{"compound": "MnFe₃Co₂Ni₂", "space_group": "Fmmm, #69", "system": "-1% biaxial strain in the (001) plane", "method": "PBE", "density of states within about 0.2 eV of the Fermi level [states/eV per atom]": 1.005, "spin polarisation near the Fermi level [%]": -68.84, "largest spin moment on one atom [μB]": 3.111, "energy relative to the unstrained cell [meV/atom]": 2.591, "mean in-plane stress, positive in tension [GPa]": -3.170}
{"compound": "GeSi2O6", "space_group": "C222", "system": "+1% biaxial strain in the (001) plane", "method": "rigid-ion Morse (force field)", "energy relative to the unstrained cell [meV/atom]": 1.205, "mean in-plane stress, positive in tension [GPa]": 1.291}
{"compound": "rock-salt PbSe", "system": "+1.6% biaxial strain in the (001) plane", "method": "PET-OMat-S (machine-learned potential)", "volume [Å³/atom]": 30.9, "experimental value": "unstrained PbSe (Fm-3m): volume 28.71 Å³/atom (diffraction)"}
{"compound": "NbCrCN", "space_group": "P3m1", "method": "PBE", "volume [Å³/atom]": 9.9}
{"compound": "GeZrTi₂O₈", "space_group": "Cmm2, #35", "system": "on the lattice of HfZrTi2O8", "method": "PBEsol", "mean distance to the nearest neighbour [Å]": 1.962, "mean distance from the Ge site to its 6 nearest neighbours [Å]": 1.964}
{"compound": "Ba₂PdO₃", "space_group": "Immm, #71", "method": "PBEsol", "density of states within about 0.2 eV of the Fermi level [states/eV per atom]": 0.155}
{"compound": "CsSb₂", "space_group": "Fd3̄m, #227", "method": "PET-OMAD-S (machine-learned potential)", "shear modulus (Hill average) [GPa]": 20.12, "Young's modulus (Hill average) [GPa]": 51.00, "elastic constant C11 [GPa]": 64.83, "elastic constant C12 [GPa]": 22.38, "elastic constant C44 [GPa]": 19.42, "Poisson's ratio (Hill average)": 0.267}
{"compound": "ordered GaSe₀.₅S₀.₅", "system": "2D slab, +1.5% biaxial strain in its plane", "method": "MS2", "remark": "doubtful", "ionization energy [eV]": 6.10}
{"compound": "ordered MgSn₀.₅Si₀.₅O₃", "space_group": "R3, #146", "method": "PBEsol+D3(BJ)", "mean electron effective mass [m_e]": 0.38}
{"compound": "PdPtS₂", "space_group": "C2/m, #12", "method": "LDA", "volume [Å³/atom]": 16.5}
{"compound": "LuNbSe₄", "system": "2D slab, +1.5% uniaxial strain in its plane, at right angles to a shortest lattice vector", "method": "PBEsol", "work function [eV]": 5.71}
{"compound": "TaWSi₄", "space_group": "C2/m, #12", "method": "PBE+SOC", "theoretical band gap [eV]": 0.00}